Calculations on N2NaNb (R-3m) with GW (G0W0 from r2SCAN) yield a calculated VBM–CBM gap of 1.81 eV.
With r2SCAN+U, we obtain for InMoO4 (C2/c) an electron m* at 4° relative to the c axis of 1.3 m_0 and a m_e* (4° from a*) of 21 m_0.
With r2SCAN, we obtain for CoGeMn (P-62m) an average volume per atom of 13.1 Å^3/atom.
With r2SCAN shifted to the HSE06 gap, we obtain for CaCu2F9 (P321) a static refractive index n(0) of 2.67, an ε_inf of 7.15, a n at 589 nm of 1.94, a long-wavelength refractive-index anisotropy of 1.314, a Δn(589 nm) of 0.736 and an absorption threshold for vertical transitions at α = 1 μm⁻¹ of 0.82 eV.
Calculations on AlGaMn2Ni4 (P4/mmm) with r2SCAN yield a net magnetization of 1.21 μB per atom.
Calculations on BiGd3I4O4 (Amm2) with r2SCAN+rVV10 yield an abs(m_spin) on Gd (SOC) of 6.83 μ_B.
Calculations on InRb3Te6Th2 (C2/m) with r2SCAN+rVV10 yield a mean atoms-in-molecules (AIM) charge on Rb of 0.78 e, a mean atoms-in-molecules (AIM) charge on In of 0.52 e, a mean atoms-in-molecules (AIM) charge on Th of 2.03 e and a mean atoms-in-molecules (AIM) charge on Te of -1.16 e.
Calculations on AuSSe2Sn4 (P2/m) with r2SCAN+rVV10 yield an imaginary part of the interband dielectric function at 3 eV of 15 and an imaginary part of the interband dielectric function at 5 eV of 5.4.
Calculations on CrKS4Zr (Pm) with r2SCAN yield a pressure coefficient of the band gap dE_g/dP of -54.4 meV/GPa, a calculated volumetric deformation potential of the energy gap of 1.89 eV, a calculated direct-gap volume deformation potential a_V of 1.81 eV, a relative change in magnetic moment per unit volumetric strain, (dM/M)/(dV/V) of 0.16 and a bulk modulus of elasticity of 34.8 GPa.
With r2SCAN, we obtain for MgSi2Y2 (P4/mbm) a real part of the relative permittivity at 633 nm of 11 and an imaginary part of the relative permittivity at 633 nm of 18.
With r2SCAN+U, we obtain for CoLaMnO7Sr2 (Cm) a C44 of 84.5 GPa, a C55 of 84.9 GPa, a C66 of 81.5 GPa, a C15 of 1.4 GPa, a C25 of -0.6 GPa and a C35 of -0.1 GPa.
Calculations on Co2NiPd8 (C2/m) with r2SCAN yield a formation energy per atom of 0.00 eV/atom.
Calculations on Si7Y4 (Pmm2) with r2SCAN yield a mean atoms-in-molecules (AIM) charge on Y of 1.61 e and a mean atoms-in-molecules (AIM) charge on Si of -0.92 e.
Calculations on Cl8K2PbPu (Pmmm) with r2SCAN+rVV10 yield a m*_DOS (electrons) of 6.0 m_0, an electron effective density of states (Nc) at 300 K of 3.7e+20 cm^-3, an E(next same-spin CB) − E(lowest CB) of 0.06 eV, a separation between the spin-up and spin-down conduction band minima of 1.14 eV, a hole mass of 2.8 m_0 and an effective hole mass for density of states calculations of 2.5 m_0.
Calculations on PtZr4 (I4/mmm) with r2SCAN yield a small-sphere absorption in water over the 400–700 nm range of 15 μm²/μm³ and a small-sphere absorption in water over the 700–1350 nm range of 4.2 μm²/μm³.
With GW (G0W0 from r2SCAN), we obtain for Hf2O(PO4)2 (Cmce) a calculated VBM–CBM gap of 7.87 eV.
With r2SCAN, we obtain for Gd4O12Zr3 (P1) a m*_DOS (electrons) of 3.2 m_0, an electron effective density of states (Nc) at 300 K of 1.4e+20 cm^-3, an E(next same-spin CB) − E(lowest CB) of 0.17 eV, a separation between the spin-up and spin-down conduction band minima of 0.01 eV, a hole mass of 8.9 m_0 and an effective hole mass for density of states calculations of 8.6 m_0.
Calculations on Ag2AsGaSe4 (I-4) with r2SCAN+rVV10 yield a pressure coefficient of the band gap dE_g/dP of 5.0 meV/GPa, a calculated volumetric deformation potential of the energy gap of -0.28 eV, a calculated direct-gap volume deformation potential a_V of 2.12 eV and a bulk modulus of elasticity of 55.9 GPa.
Calculations on CoGeLi2S4 (Pc) with r2SCAN yield a G of 21.2 GPa, an elastic modulus of 55.0 GPa, a Poisson's ratio of 0.30, a ρ of 2.86 g/cm³, a bulk modulus of elasticity of 45.4 GPa and a universal anisotropic index of 0.24. Experimentally, CoGeLi2S4 (orthorhombic) has a density of 2.872 g/cm³ (calculated from X-ray cell).
With r2SCAN, we obtain for LaPd2Y2 (P4/mbm) a La-site V_zz of 5.21 ×10²¹ V/m², a La quadrupolar asymmetry parameter η_Q of 0.00, a La quadrupolar coupling constant C_Q (absolute value) of 26.0 MHz, a highest pure quadrupole resonance frequency of lanthanum of 5.56 MHz, an Y-site V_zz of 7.72 ×10²¹ V/m² and an Y quadrupolar asymmetry parameter η_Q of 0.27.
With r2SCAN, we obtain for trinickel tetraselenide (Ni3Se4) (P-1) an average volume per atom of 17.5 Å^3/atom. Measurements on Ni3Se4 (C2/m) find a volume of 16.79 Å³/atom (diffraction).
With r2SCAN+rVV10, we obtain for C13H11BrO2 (P2_1) an average volume per atom of 9.6 Å^3/atom.
With HSE06, we obtain for CaF5Ti (P2_1/c) a calculated VBM–CBM gap of 3.29 eV.
With r2SCAN, we obtain for YSc2Zn (Immm) a bulk modulus of 60 GPa.